Computed values

With HSE06 hybrid DFT, we obtain for Ir4Co6NiPtAl4 (Fmmm) a calculated VBM–CBM gap of 0.00 eV. Calculations on a (100)-oriented surface of Zn2SnGeAs4 (I-4) (8.6 Å film) with HSEsol yield a calculated VBM–CBM gap of 0.60 eV. Calculations on Cu2InGaSe2Te2 (C2) with HSE06 hybrid DFT yield a calculated VBM–CBM gap of 1.01 eV. With SCAN, we obtain for Ta6PdPt (Pm-3) a calculated VBM–CBM gap of 0.00 eV. Calculations on a (001)-oriented surface of CoSn4 (I41/acd) (11.5 Å film) with HSE06 hybrid DFT yield a calculated VBM–CBM gap of 0.00 eV. Calculations on a (010)-oriented surface of Ti3Ir (Immm) (4.4 Å film) with HSE06 hybrid DFT yield a calculated VBM–CBM gap of 0.00 eV. Experimentally, bulk Ti3Ir (Pm-3n) has a band gap of 0 eV (a metal, no gap). With HSE03, we obtain for Sc5Sb4S (I4/mmm) a calculated VBM–CBM gap of 0.00 eV. Calculations on ScPtPdZn (I-4m2) with DFT (PBEsol) yield a calculated VBM–CBM gap of 0.00 eV. Calculations on the (11-20) surface of Y2Ni2Te (P-6m2) (6.0 Å film) with HSE06 hybrid DFT yield a calculated VBM–CBM gap of 0.00 eV. Calculations on a (11-20)-oriented surface of WCo (R-3m) (6.7 Å film) with r2SCAN meta-GGA yield a calculated VBM–CBM gap of 0.00 eV. With M06-SX, we obtain for NbPtSi (Pnma) a calculated VBM–CBM gap of 0.00 eV. With HSE06 hybrid DFT, we obtain for a (100)-oriented surface of AgIn8 (I4/mmm) (9.8 Å film) a calculated VBM–CBM gap of 0.00 eV. Calculations on a (110)-oriented surface of ScIrCoIn (F-43m) (4.4 Å film) with DFT (PBEsol) yield a calculated VBM–CBM gap of 0.00 eV. With r2SCAN+rVV10, we obtain for the (110) surface of NiSbTe (P213) (8.9 Å film) a calculated VBM–CBM gap of 0.00 eV. Calculations on a (001)-oriented surface of Hägg carbide chi-Fe5C2 (9.7 Å film) with HSE06 hybrid DFT yield a calculated VBM–CBM gap of 0.00 eV. Calculations on Ag2CrBr6 (R-3) with rev-vdW-DF2 yield a calculated VBM–CBM gap of 0.00 eV.